## LuBiTi₂O₆ [No. 123], under an applied pressure of 2 GPa
LDA results
lattice constant a: 3.805 Å
lattice constant c: 7.793 Å
density: 8.471 g/cm³
mean distance to the nearest neighbour: 2.052 Å
shortest distance from O to its first shell of neighbours: 1.876 Å
longest distance from O to its first shell of neighbours: 2.021 Å

## SnSi₂Ge₃ [No. 119]
PBE results
bulk modulus: 62 GPa

## NbMoSe₄, atomically thin sheet, isotropic in-plane strain of +0.8%
r2SCAN results
density of states within about 0.2 eV of the Fermi level: 0.554 states/eV per atom

## LaPd₂Al₃ [No. 191]
PBE results
volume: 18.9 Å³/atom
lab value: volume = 18.51 Å³/atom (diffraction)

## TiSSe, atomically thin sheet
HSE06 results
calculated band gap: 0.00 eV

## spinel cadmium indate [No. 227]
LDA results
remark: without LO-TO splitting
top optical phonon: 603 cm-1

## LiGaSe2 [R3m]
r2SCAN+D3(BJ) results
remark: doubtful: the gap is so narrow that the bands may be inverted
hole mass (harmonic mean over directions): 0.508 m_e

## Cd₅Zn₃SSe₇ [No. 160]
vdW-DF-cx results
calculated band gap: 0.76 eV

## Cr₃GaO [No. 221], under an applied pressure of 10 GPa
SevenNet-l3i5 (machine-learned potential) results
remark: without LO-TO splitting
top optical phonon: 535 cm-1

## Ga₃Al₂P₂Sb₃ [No. 8]
r2SCAN+rVV10 results
calculated band gap: 0.69 eV

## TaW₂N₃ [No. 155], +3% (0001) biaxial strain, out-of-plane dimension fixed
TPSS results
calculated band gap: 0.00 eV

## PtS2 [P-3m1]
LDA results
energy of formation: -0.55 eV/atom
lab value: formation enthalpy = -108.8 kJ/mol